[an optimally tuned hybrid (PBE-based, with a spin-orbit correction)] Cl4Rb2Te (I4/mmm): calculated Eg^dir − Eg (optimally tuned hybrid) = 0.12 eV
[r2SCAN+rVV10] Ca3Al2P4 (C2/c): mass per unit volume = 2.49 g/cm^3, energy relative to competing phases = -35 meV/atom, energy of cohesion = 4.34 eV per atom [experimental value: density 2.474 g/cm³ (monoclinic, 200 K, calculated from X-ray cell)]
[r2SCAN+rVV10] Cu2TaPdTe4 (copper tantalum palladium telluride) (P-42m): mass per unit volume = 7.36 g/cm^3, energy relative to competing phases = 62 meV/atom, energy of cohesion = 4.16 eV per atom, DOS at the Fermi level = 0.90 per eV per atom
[HSE06] AsInSe3 (Cmc21): calculated bandgap energy = 1.16 eV
[HSE06] clinopyroxene GeMgO3 (C2/c): calculated smallest valence-to-conduction band separation at the same k-point = 4.73 eV, calculated band gap including spin-orbit coupling = 4.59 eV [experimental value: GeMgO3 (Pbca): optical gap 5.68 eV (polycrystal, 295 K, diffuse reflectance)]
[r²SCAN] CaZn4 (I4/mmm): net magnetization = 0.00 μB per atom
[r2SCAN, with faces that a learned potential relaxed and DFT didn't] Ti-Co-Zn compound Ti5Co2Zn4 (I4/mmm): 5 nm particle formation energy from slabs optimized with a machine learning potential rather than DFT = -0.062 eV per atom
[r2SCAN+rVV10] Cs-K-Au compound Cs2K2Au (P4/mmm): bulk modulus B0 = 5 GPa
[r²SCAN] Ba24Bi15PaO64 (barium bismuth protactinium oxide) (R3m): net magnetization = 0.00 μB per atom
[r²SCAN] GeIn4Sb2Te (I-4): bulk modulus B0 = 43 GPa
[r2SCANh] O48SbSr24W7 (P-1): calculated bandgap energy = 0.74 eV
[r2SCAN+rVV10] (21-30) N2SiY3 surface (P63/mmc): work function Φ = 2.58 eV
[HSE06] Be2AlO2N (Cmc21): volume = 7.9 Å³/atom
[r2SCAN+U] CrGeO6Sb (P42nm): OH* binding free energy ΔG_OH = 0.87 eV, ΔG(OH* → O*) = 1.36 eV, unsigned offset of the step free energy ΔG(OH → O) from 1.6 eV = 0.24 eV
[r2SCAN+D4] AlGePo (R-3m): net magnetization = 0.00 μB per atom
[r²SCAN] Hg27OS26 (F-43m), (100) surface: surface energy = 0.37 J/m2
[r²SCAN] Sr7MgMn4Sb4O24 (P1): volume = 12.4 Å³/atom
[r²SCAN] CaBi4O8 (P-1): calculated smallest valence-to-conduction band separation at the same k-point = 1.28 eV
[the study of a defect (r2SCAN, against HSE06's band edges, with one trapped carrier's self-interaction removed)] SiO2 (Ibam), B on Si's site: E_form (mid-gap Fermi level, growth conditions favoring the defect) = 0.70 eV, defect formation energy at mid-gap on the lowest-energy site under the most favorable growth conditions = 0.70 eV
[r²SCAN] CsCl-type RhY, dilute Sc impurity: ΔH_sol(Sc on Y site) = -1.32 eV, enthalpy of solution of Sc substituting for Y at the solubility limit = 0.25 eV, ΔV per Sc-for-Y substitution = -6.7 Å^3, binding energy between a vacancy and substitutional scandium on the yttrium site = -0.05 eV
[r2SCAN+rVV10] (210) Cd2Mg2SeTe3 surface (C2): surface energy = 0.45 J/m2
[r2SCAN+U] Cs2V5O13 (I4mm): net magnetization = 0.00 μB per atom
[r²SCAN] Pt6As (P4/mmm): formation enthalpy = -0.09 eV per atom
[r2SCAN+rVV10] (210) cubic O3SnSr surface (Pm-3m): surface energy = 1.73 J/m2